Calculated properties

PET-OMAD-S (machine-learned potential) run on MgSc2In (Fm-3m) finished: compression modulus = 59 GPa
PBEsol run on Cs2RbMg3H9 (R-3m), -3% uniaxial strain along [11-20], other dimensions held finished: lowest q = 0 optical phonon frequency ν_opt (minus sign if imaginary) = 58.54 cm^-1
LDA run on Ca6Ni3Pd2Rh (Immm) finished: ΔE_f = -0.21 eV/atom
PBEsol run on Ga2CS (I-42d), -3.6% biaxial strain in the (100) plane, other dimensions held finished: lowest q = 0 optical phonon frequency ν_opt (minus sign if imaginary) = 108.9 cm^-1, average electronic part of the relative permittivity = 7.779, direction-averaged n(0) = 2.789
HSE06 run on MgHg2Zn2S5 (I-4m2) finished: ρ = 5.221 g/cm3, nearest-neighbor distance averaged over all atoms = 2.432 Å, unit-cell edge length a = 3.994 Å, unit-cell parameter c = 28.58 Å, mean S-site bond distance (CN = 4) = 2.458 Å
r2SCAN run on half-Heusler LuNiSb (F-43m), at 4 GPa finished: lowest q = 0 optical phonon frequency ν_opt (minus sign if imaginary) = 169.6 cm^-1, directionally averaged lattice thermal conductivity κ_L at 300 K = 14.39 W/m-K, mean phonon thermal conductivity κ_ph at 300 K, excluding phonon-isotope scattering = 14.68 W/m-K; vs experiment: LuNiSb (F-43m) at ambient pressure: thermal conductivity = 5.9 W/(m K) (polycrystal, 300 K, less the electrons' part, laser flash)
AM05 run on Ti4RhPd (P4/mmm), -1% biaxial strain in the (001) plane finished: mean atomic volume = 15.1 Å^3/atom
HSE06 run on RhNiZn2 (Fm-3m) finished: calculated VBM–CBM gap = 0.00 eV